[LDA] orthorhombic B₂NP [Pmm2]: mean electron mass = 0.58 electron masses
[PBEsol] ZrSi [Cmcm]: density = 4.939 g/cm³, mean distance to the nearest neighbour = 2.726 Å, lattice constant a = 3.698 Å, lattice constant b = 6.382 Å, lattice constant c = 6.799 Å, mean distance from the Zr site to its 10 nearest neighbours = 3.053 Å [expt.: a = 3.764, b = 9.917, c = 3.748 Å (diffraction, on the paper's own axes); ZrSi (B27 orthorhombic, Pnma): density = 5.56 g/cm³]
[r²SCAN] rhombohedral Ca₂N [R3̄m]: density of states within about 0.2 eV of the Fermi level = 0.263 states/eV per atom, mean Fermi velocity = 5.193 10⁵ m/s
[PBE] monoclinic GaAlO₃ [Cm], +2.25% (001) biaxial strain, out-of-plane dimension fixed: computed band gap = 2.93 eV [expt.: GaAlO3 (alloy, R-3c): band gap = 6.45 eV (film, XPS energy-loss onset)]
[revPBE] hexagonal-diamond Ge [P63/mmc], -0.5% uniaxial strain along [11-20]: lowest optical phonon at the zone centre (negative if imaginary) = 50.58 cm⁻¹
[rev-vdW-DF2] trigonal WMoSe₂Te₂ [P3m1], +1.6% [11̄00] uniaxial strain: energy relative to the unstrained cell = 2.497 meV/atom, uniaxial stress, positive in tension = 2.220 GPa
[PBE+D3(BJ)] monoclinic TiZrSe₃Te [P2₁/m]: energy of formation = -1.11 eV per atom
[PBE] In₂TeSe, freestanding sheet, both in-plane lattice constants changed by -2% (remark: doubtful): ionization potential = 5.22 eV
[PBE] trigonal LuCuNCl [P3m1]: computed band gap = 1.58 eV
[MACE-MPA-0 (machine-learned potential)] trigonal RuIr₃Ni₂Si₃ [P3m1]: bulk modulus = 190 GPa
[PBE] PbCd4Se5 [Imm2], -0.75% biaxial strain in the (010) plane: longest distance from Se to its first shell of neighbours = 3.006 Å, strain normal to the (010) plane = 0.856 %
[PBEsol] hexagonal Ba₂Ag₂CS [P6̄m2]: energy of formation = -0.11 eV per atom
[PBE] trigonal MgCo₂O₃ [P3m1] (remark: not the ground state): energy of formation = -1.27 eV per atom
[RPBE] monoclinic YIn₂Al₂N₅ [Cm], uniaxial ε_[010] = +2%, ε_⊥ = 0: hole mass (harmonic mean over directions) = 1.873 m_e
[LAK] rhombohedral YTiO₃ [R3̄c]: net moment = 0.20 μB per atom [expt.: YTiO3 (Pnma): saturation moment per atom = 0.166 μB (single crystal)]
[SevenNet-0+D3(BJ) (machine-learned potential)] rhombohedral InAlO₃ [R32], R32-type order, 88% pairs of dissimilar atoms: energy of formation = -2.29 eV per atom
[PBEsol] cubic Sr₂ZrFeO₆ [Fm3̄m], +1.6% [110] uniaxial strain: computed band gap = 0.00 eV
[PBE] In3V3N8 [P-6] (remark: doubtful: the gap is so narrow that the bands may be crossed or inverted): computed band gap = 0.13 eV
[r²SCAN] In5GaNAs5 [Cm] (remark: doubtful: it includes the strain energy of another functional's geometry): energy of formation = -0.25 eV per atom
[HSE06] MnBi₂Te₄, freestanding sheet: computed band gap = 1.35 eV
[PBEsol] tetragonal Mg₂AgSn₂ [I4₁/amd], (100) biaxial strain, ε = +0.75%: lattice constant c = 21.12 Å, density = 5.617 g/cm³, mean distance to the nearest neighbour = 2.817 Å, shortest distance from Ag to its first shell of neighbours = 2.781 Å, longest distance from Ag to its first shell of neighbours = 2.868 Å, strain normal to the (100) plane = -0.543 %
[PBE+U] orthorhombic Eu₃Pd₅Si [Imma]: net moment = 2.39 μB per atom
[PBEsol] Pb5S3Te2 [R-3m], +0.8% biaxial strain in the (0001) plane (remark: doubtful): mean electron mass = 0.11 electron masses
[rigid-ion Morse (force field)] monoclinic ZrGeSi₂O₈ [C2], (100) biaxial strain, ε = -4.5%: volume = 14.8 Å³ per atom
[SevenNet-0 (machine-learned potential)] rutile-type ZrO2 [P42/mnm]: energy relative to the P21/c structure = 42.73 meV/atom
[PBE] cubic GaNi₃ [Pm3̄m]: computed band gap = 0.00 eV [expt.: band gap = 0 eV (Cu3Au type, a metal, no gap)]
[PBE] galena (PbS) [Fm-3m]: lattice constant a = 5.999 Å, density = 7.360 g/cm³, mean distance to the nearest neighbour = 3.000 Å, shortest distance from S to its first shell of neighbours = 3.000 Å, longest distance from S to its first shell of neighbours = 3.000 Å [expt.: a = 5.935 Å (rock salt, 300 K), density = 7.6 g/cm³ (galena)]
[PBEsol] SiGe [P63/mmc]: density of states within about 0.2 eV of the Fermi level = 0.364 states/eV per atom, mean Fermi velocity = 11.15 10⁵ m/s, shear modulus (Hill average) = 28.09 GPa, Young's modulus (Hill average) = 75.57 GPa, energy relative to the Cm structure = 264.2 meV/atom
[r²SCAN+rVV10] Pt2SSe3, sheet (remark: doubtful): mean electron mass = 0.38 electron masses
[PBEsol] GaSBr, freestanding sheet, both in-plane lattice constants changed by -0.5%: ionization potential = 6.21 eV
[PBE] hcp Au [P6₃/mmc]: volume = 18.3 Å³ per atom [expt.: volume = 17.77 Å³/atom (diffraction)]
[PBE+D3(BJ)] rhombohedral Al₂SeS [R3m], (0001) biaxial strain, ε = -1.2%: computed band gap = 1.32 eV